Simulation summary

We ran r²SCAN+rVV10 on cubic SrNaGe$_{2}$O$_{6}$ (Fm$\bar{3}$m) (remark: the magnetic order is undecided) and found that its magnetic moment is 0.10 μB/atom. When the (1-20) surface of Cd2ZnAlSi2As5S (P1) is calculated with r2SCAN, the surface energy is 0.58 J/m2. We ran r2SCAN on cubic IrNb$_{6}$Li (Pm$\bar{3}$) and found that its formation energy is -0.09 eV/atom. When Li3PtGe2 (I41/amd) (spin-orbit: if heavy) is calculated with Eliashberg theory (on r²SCAN's linear response, with PBEsol's spin-orbit correction), the coherence length without defects in r2SCAN, with any correction for spin-orbit coupling is 929 nm and the product of λ and the phonons' mean square energy in r2SCAN, with any correction for spin-orbit coupling is 216 meV². We ran HSE06 on rhombohedral LaNa$_{6}$Sb$_{3}$ (R$\bar{3}$m) and found that its formation energy is -0.67 eV/atom. We ran r2SCAN on the (10$\bar{1}$0) surface of hexagonal TaLuP$_{2}$ (P6$_{3}$/mmc) (remark: perhaps lowered by a distortion) and found that its surface energy is 1.63 J/m2. When cubic WYRaRbO$_{6}$ (F$\bar{4}$3m) (temperature: 300) is calculated with Boltzmann equation in PET-MAD, on a structure that the potential relaxed and DFT didn't, the mean lattice thermal conductivity at 300 K by the Boltzmann equation in a learned potential is 2.98 W/(m K), the lattice thermal conductivity in its best direction at 300 K by the Boltzmann equation in a learned potential is 2.98 W/(m K), the lattice thermal conductivity in its worst direction at 300 K by the Boltzmann equation in a learned potential is 2.98 W/(m K), the ratio of the best direction's lattice thermal conductivity to the worst's at 300 K by the Boltzmann equation in a learned potential is 1.00, the mean lattice thermal conductivity with one isotope of each element at 300 K by the Boltzmann equation in a learned potential is 2.99 W/(m K) and the mean width of the phonons, as a share of their frequency, at 300 K by the Boltzmann equation in a learned potential is 2.46 %. We ran PBEsol on trigonal Ir$_{3}$Mg$_{2}$Dy (P$\bar{3}$m1) (remark: 4f moments left out) and found that its magnetic moment is 0.00 μB/atom. When tetragonal Al$_{2}$PbTe$_{4}$ (I422) is calculated with r2SCAN, the density is 5.57 g/cm³, the energy above competing phases is 37 meV/atom and the cohesive energy is 3.24 eV/atom. We ran r²SCAN+U on K2GaV3O10 (Pna21) and found that its shear modulus is 35 GPa and its Young's modulus is 90 GPa. We ran Boltzmann equation in r²SCAN on cubic Si$_{19}$C$_{4}$ (P$\bar{4}$3n) (temperature: 300) and found that its mean lattice thermal conductivity at 300 K by the Boltzmann equation in r2SCAN is 53.42 W/(m K), its lattice thermal conductivity in its worst direction at 300 K by the Boltzmann equation in r2SCAN is 53.42 W/(m K), its ratio of the best direction's lattice thermal conductivity to the worst's at 300 K by the Boltzmann equation in r2SCAN is 1.00, its mean width of the phonons, as a share of their frequency, at 300 K by the Boltzmann equation in r2SCAN is 0.32 % and its share of the lattice thermal conductivity that is tunnelling between modes at 300 K by the Boltzmann equation in r2SCAN is 0.93 %. We ran HSE06 on tetragonal manganese silicon nitride (P4$_{1}$2$_{1}$2) and found that its calculated band gap is 3.62 eV. As measured, MnSiN2 (Pna21) has a band gap of 3.5 eV (powder, diffuse reflectance). When tetragonal Bi$_{2}$NbTi (P4mm) is calculated with r²SCAN+D4, the calculated band gap is 0.00 eV. We ran r2SCAN on open-framework silicon (Si24) and found that its electronic permittivity by r2SCAN is 11.38. In experiments on Si (diamond, Fd-3m), the electronic permittivity is 11.7 (300 K). We ran r²SCAN+U on Li3NbO4 (I-42m) and found that its formation energy is -2.65 eV/atom. When monoclinic InNaSb$_{4}$ (C2) is calculated with r²SCAN+rVV10, the magnetic moment is 0.00 μB/atom. When monoclinic InCs$_{6}$Sb$_{3}$ (P2$_{1}$/m) is calculated with HSE06, the calculated band gap is 1.25 eV. We ran r2SCAN on Co4Sn6Te3S3 (R-3) and found that its density is 6.90 g/cm³, its energy above competing phases is 40 meV/atom and its cohesive energy is 3.62 eV/atom. We ran r2SCAN on orthorhombic Sc$_{2}$Ag$_{3}$RbTe$_{5}$ (Cmcm) and found that its magnetic moment is 0.00 μB/atom. We ran HSE06 on Bi2MgB4O10 (P21/c) and found that its magnetic moment is 0.00 μB/atom. We ran r2SCAN on cubic Sn$_{2}$Nb$_{12}$GeSb (Fm$\bar{3}$) and found that its magnetic moment is 0.00 μB/atom. When HfTi3P4 (P3m1) is calculated with r2SCAN, the formation energy is -1.34 eV/atom. When Ta2WSi6 (C222) is calculated with r2SCAN, the formation energy is -0.37 eV/atom. We ran r²SCAN+rVV10 on orthorhombic potassium cadmium trichloride (Pnma) and found that its formation energy is -1.80 eV/atom. Experiment gives KCdCl3 (Pnma) a formation enthalpy of -844.7 kJ/mol (298 K, quoted from Glushko's handbook). When CsK2P (Fm-3m) is calculated with HSE06 with spin-orbit coupling where it matters, averaged at 300 K, the mean hole mass in HSE06 is 1.27 mₑ. When the (01$\bar{1}$1) surface of trigonal Sn$_{3}$Ir$_{2}$ (P$\bar{3}$m1) is calculated with r2SCAN, the surface energy is 0.63 J/m2. When hexagonal V$_{4}$ZnN$_{3}$ (P$\bar{6}$m2) is calculated with r2SCAN, the formation energy is -0.99 eV/atom. When TaC (P63/mmc) is calculated with r²SCAN+rVV10, the formation energy is -0.69 eV/atom. As measured, TaC (Fm-3m) has a formation enthalpy of -146.5 kJ/mol (298 K). We ran r2SCAN on orthorhombic VTbB$_{4}$ (Cmmm) and found that its formation energy is -0.77 eV/atom. We ran r²SCAN+rVV10 on the (11-23) surface of CuSiPS (R3m) (remark: may be polar) and found that its surface energy is 1.02 J/m2. We ran r2SCAN on orthorhombic GaCd$_{3}$SbSe$_{2}$S (Pmm2) and found that its volume is 28.0 Å³/atom. We ran r2SCAN on Ca4DyO5 (R-3m) and found that its density is 4.88 g/cm³, its energy above competing phases is 51 meV/atom and its states at Fermi level is 0.10 per eV per atom.